First-principles data

In experiments on BiSe (Fm-3m), the volume is 26.87 Å³/atom (diffraction). At the LDA level, BiSe (P21/c, #14) shows a cell volume per atom of 29.1 Å³/atom.
At the GGA-PBEsol level, MnFePtPd (Pmmm, #47) (at 2.5 GPa) shows a DOS within ~0.4 eV of EF of 0.818 states/eV per atom and a largest local spin magnetic moment μ_spin of 3.377 Bohr magnetons.
At the SevenNet-l3i5 (machine-learned potential) level, RuSTe (Cm, #8) shows a cell volume per atom of 20.7 Å³/atom.
At the LDA level, simple cubic Bi (Pm-3m) shows a DOS within ~0.4 eV of EF of 0.640 states/eV per atom.